According to GGA-PBEsol, TaRhPt2 in P4/mmm has an incompressibility of 297 GPa.

According to HISS, Sc2SbTe in P4/mmm, tetragonal (remark: doubtful: it includes the strain energy of another functional's geometry) has a ΔE relative to R-3m of 4.39 meV atom⁻¹.

According to HSE06 hybrid DFT, half-Heusler TiIrSb (-1.2% [110] uniaxial strain) has a calculated bandgap of 1.65 eV. Experimentally, unstrained TiIrSb (F-43m) has an optical gap of 2.4 eV (diffuse reflectance).

According to BEEF-vdW, MgCd4TeS4 in Imm2, orthorhombic has an E_f of -0.75 eV atom⁻¹.

At the r2SCAN+D4 level, Cs4Ag2PAs in Amm2, orthorhombic (remark: doubtful) shows an average electronic part of the relative permittivity of 6.106 and a polarization-averaged long-wavelength refractive index of 2.471.

At the BLYP level, Ti3Cu2 in I4/mmm, tetragonal (at a pressure of 8 GPa) shows a density of states within about 0.2 eV of the Fermi energy of 1.056 states/eV per atom.

At the HSE12s level, Ag2Zn in I4/mmm, tetragonal shows a lowest Γ-point phonon frequency excluding acoustic modes (imaginary reported as negative) of 90.86 cm^-1.

According to r2SCAN meta-GGA, Al3N2P in Imm2 has a cell parameter a of 3.323 angstrom, a b lattice parameter of 10.08 angstrom, a lattice parameter c of 4.682 angstrom, a crystallographic density D_x of 2.964 g/cm³, a mean distance to the closest neighbouring atom of 1.972 angstrom and a d_min(Al–first shell) of 1.907 angstrom.

At the r2SCAN+rVV10 level, FeC2N2S2 in C2/m, monoclinic (ε = +1.5% along [100], all other strain components zero) (remark: not the ground state) shows a mean distance to the closest neighbouring atom of 1.425 angstrom, a d_min(S–first shell) of 1.645 angstrom and a distance from S to its farthest first-shell neighbor of 1.645 angstrom.

According to HISS, LuSnSbO6 in P312 has a calculated smallest direct gap of 5.852 eV.

At the HSE06 hybrid DFT level, Mg2HfS3O in Cm, monoclinic shows a v_t (polycrystal) of 2.547 km s⁻¹ and an elastic-constant Debye temperature T_D of 303.9 K.

At the rVV10 level, Zr4Se3S5 in Cm, monoclinic (remark: without LO-TO splitting) shows a highest phonon wavenumber at q = 0 (without LO–TO splitting) of 304 cm^-1.